First-principles data

anatase-type SnO2 in I41/amd (at 9 GPa) was studied in HSE06@PBE, where its computed smallest direct gap equals 4.341 eV. In experiments on SnO2 (P42/mnm), the band gap is 3.6 eV (n-type).
Within DFT (r2SCAN), scandium gallium aluminum nitride (ScGa4Al3N8) in Pm, No. 6 is found to have a computed smallest direct gap of 3.197 eV.
Within DFT-PBE, tin silicide (SnSi2) in P3m1, No. 156 (remark: doubtful: the gap is so narrow that the bands may be crossed or inverted) is found to have a computed smallest direct gap of 0.032 eV.
Within DFT-PBEsol, hafnium zirconium oxide (HfZr3O8) in P-4m2, No. 115 ([110]–[001] shear strain: +5.4%) is found to have a computed smallest direct gap of 4.123 eV.
Within PBE0@PBE, Lu2Si2O7 in C2/m (+2.4% uniaxial strain along [100], other dimensions held) is found to have a computed smallest direct gap of 7.272 eV. When unstrained Lu2Si2O7 (C2/m) is measured, the optical gap is 7.15 eV (10 K, exciton peak in synchrotron VUV luminescence excitation).
Within PBEsol+D3(BJ), indium gallium sulfide (In3GaS6) in R3, No. 146 (under biaxial strain of +1.5% in the (0001) plane) is found to have a computed smallest direct gap of 0.386 eV.
Within BLYP, bismuth scandium oxide (BiSc3O6) in R3, No. 146 is found to have a computed smallest direct gap of 3.055 eV.
Within rSCAN, corundum-type Mg4Ta2O9 (under biaxial strain of -1.5% in the (11-20) plane) is found to have a computed smallest direct gap of 4.663 eV.